Calculated properties

- Hf1 Te1 (P4/nmm): r²SCAN computed bandgap energy 0.0 eV
- C16 Si15 W1 (I$\bar{4}$3m): r2SCANh computed bandgap energy 0.7 eV
- ordered Ge$_{0.25}$Si$_{0.75}$O$_{2}$ (P3$_{2}$21), start: r²SCAN: GW (G0W0@r2SCAN) computed bandgap energy 8.9 eV
- Mn3 O8 Pb2 (C2/m): HSE computed bandgap energy 2.2 eV
- Pd1 Pt2 Si1 (Pnma): r²SCAN computed bandgap energy 0.0 eV
- As2 Te4 Zr5 (R$\bar{3}$m): vdW-DF3-opt2 computed bandgap energy 0.0 eV
- Ge2 Se6 Si1 (I$\bar{4}$2d): DD-r2SCANH with spin-orbit coupling computed bandgap energy 2.8 eV
- O4 Ru1 Ti1 (Cmmm): r²SCAN computed bandgap energy 0.0 eV
- brannerite-type ZnV2O6 (C2/m): HSE computed bandgap energy 3.8 eV; vs measured: band gap 2.09 eV (powder, diffuse reflectance)
- N6 Sc1 Y5 (C2/m): HSE computed bandgap energy 1.1 eV
- baddeleyite-type tantalum oxynitride, start: HSE06: GW (G0W0@HSE06) computed bandgap energy 3.4 eV; vs measured: band gap 2.5 eV (approximate value)
- PbCd6O8 (Fm-3m): DD-RSH-CAM with spin-orbit coupling computed bandgap energy 2.1 eV
- scheelite-type SrMoO4 (I41/a): HSE computed bandgap energy 5.4 eV
- wolframite indium tantalate: DD-RSH-CAM with spin-orbit coupling computed bandgap energy 6.5 eV
- Au3 I8 Rb3 (C2/c): HSE computed bandgap energy 1.3 eV
- Co1 Ta1 Te3 (P2$_{1}$/m): r2SCAN+rVV10 computed bandgap energy 0.0 eV